Computed values

1. PbCs2GeSb2 (space group Cm): PET-MAD-S 1.6+D3(BJ) (machine-learned potential) bulk modulus 22 GPa
2. ZnRh2Ba (space group R-3m), (10-10) face, 7.7 Å thick film: HISS+SOC workfunction 3.23 eV
3. TiCu2Rb2S4 (space group P4_2/mcm), vanadium on the titanium site, 1 out of 4: r2SCANh (remark: doubtful) calculated largest energy gap near the Fermi level 1.286 eV; vs observed: undoped TiCu2Rb2S4 (P42/mcm): band gap = 2.19 eV (optical absorption)
4. Cu3Ag (space group Imma): EAM (force field) bulk modulus 140 GPa
5. GaTi2C MAX phase, copper on the titanium site (CuTi), 1 out of 16: DFT (r2SCAN) unit cell dimension a 3.063 Å, length of lattice vector c 13.33 Å, mean distance between the dopant and its 3 nearest neighbours 2.168 Å, relative variation of the volume per atom -0.560 %
6. Fe2Ti4As3, (010) slab, ~11 Å slab cut parallel to {10-10} of the hexagonal parent structure, with Zr occupying the outermost Ti sites: hybrid DFT (HSE06) (remark: doubtful) workfunction 3.50 eV
7. LaCaSi2 (space group Cmcm): DFT-PBEsol (remark: without LO-TO splitting) highest phonon wavenumber at q = 0 (without LO–TO splitting) 363 cm^-1
8. Pb2AgCa (space group P4/nmm): r2SCAN+SOC calculated bandgap 0.00 eV
9. CrBa5N5 (space group C2/m), cesium on the barium site (CsBa) (site 2 of 4), 1 out of 20: r2SCANh calculated largest energy gap near the Fermi level 0.281 eV, M_tot per cell 1 μB, largest local magnetic moment (spin contribution) 0.012 μB
10. ZnCo2Ge (space group P4/mmm): hybrid DFT (HSE06) density of states within about 0.4 eV of the Fermi energy 0.368 states/eV per atom
11. ordered Ta0.125Nb0.875 (space group I4/mmm), (100) face, 9.2 Å thick film: hybrid DFT (HSE06) workfunction 4.72 eV
12. SnAuPd3 (space group C2/c), (001) face, 4.6 Å thick film: OFR2 density of states within about 0.2 eV of the Fermi energy 0.407 states/eV per atom
13. TaLaN2O (space group Pmc2_1), lutetium on the lanthanum site (LuLa) (8-fold site), 1 out of 8: optB86b-vdW (remark: doubtful: it includes the strain energy of another functional's geometry) ΔE_sub 0.55 eV
14. HgPd (space group P2_13), (001) face, 10.4 Å thick film: HSEsol+SOC density of states within about 0.2 eV of the Fermi energy 0.233 states/eV per atom
15. ordered W0.75Mo0.25 (space group Fm-3m), neutral molybdenum-on-tungsten antisite defect (MoW) (next to 4 Mo and 4 W), molybdenum-rich, 32 atoms/cell: DFT-PBEsol energy of formation 0.00 eV
16. As4Te3 (space group C2/m): hybrid DFT (HSE06) calculated bandgap 0.00 eV
17. CaLaAgSe3 (space group P21/m): r2SCAN+SOC (remark: doubtful: it includes the strain energy of another functional's geometry) E_form -1.72 eV/atom
18. ZnRu2V (space group Fm-3m), neutral ruthenium vacancy (Vac_Ru), 32-atom host supercell: DFT-PBEsol density of states within about 0.4 eV of the Fermi energy 0.813 states/eV per atom
19. Cd2Ge2PBi3 (space group C2): AM05 density of states within about 0.4 eV of the Fermi energy 0.141 states/eV per atom
20. CaF2 (space group Fm-3m), (311) face, 4.9 Å thick film: PET-MAD-S 1.6 (machine-learned potential) surface energy per unit area 1.21 J m-2; vs observed: CaF2 (Fm-3m): surface energy = 0.45 J/m² (298 K)
21. CaMgF4 (space group C2/c), (010) surface, 10.8 Å film: HISS EA 1.72 eV
22. ordered In0.2Al0.8N (space group I-4), (100) face, 3.5 Å thick film: DFT-PBEsol surface energy per unit area 3.26 J m-2
23. In8Co (space group P31m), neutral indium vacancy (VIn) (next to 9 In), 27-atom host supercell: DFT (r2SCAN) density of states within about 0.4 eV of the Fermi energy 0.557 states/eV per atom
24. InAg6SrBa (space group P3m1): PET-MAD-S 1.6 (machine-learned potential) S-wave velocity of the polycrystalline material 1.268 km/s, Debye temperature from elastic constants 147.7 K
25. RhNb3 (space group Pm-3n), arsenic on the rhodium site (AsRh), 1 out of 8: r2SCAN+SOC density of states within about 0.4 eV of the Fermi energy 0.800 states/eV per atom
26. PtRh2Ir (space group R-3m), (11-20) face, 8.1 Å thick film: vdW-DF-cx density of states within about 0.2 eV of the Fermi energy 1.582 states/eV per atom
27. ordered In0.2Ga0.8N (space group Imm2), oxygen on the nitrogen site (ON) (next to 2 Ga and 2 In), 1 out of 15: DFT (LDA) (remark: doubtful: it includes the strain energy of another functional's geometry) ΔE_sub -1.42 eV
28. Cu4Ni5 (space group I4/mmm), (001) face, 5.2 Å thick film: PBEsol+DMFT largest local d moment surviving at long times in the paramagnet 0.687 μB, maximum short-time (τ = 0) d-shell moment 1.025 μB, quasiparticle mass enhancement 4.446
29. La4AsTe3 (space group I4/mmm), chlorine on the tellurium site (ClTe) (site 1 of 2), 8.33% Cl doping: DFT-PBEsol density of states within about 0.4 eV of the Fermi energy 0.569 states/eV per atom
30. SrBa2B2O6 (space group C2/m), (100) face, 8.5 Å thick film: HISS+SOC EA 0.74 eV
31. Sr2PtZn (space group P21/m), (100) surface, 17.3 Å film: DFT-PBEsol surface energy per unit area 0.57 J m-2
32. In3Sc10Sb3 (space group P-62m), neutral antimony vacancy (VSb), 32-atom host supercell: r2SCAN+SOC density of states within about 0.4 eV of the Fermi energy 0.810 states/eV per atom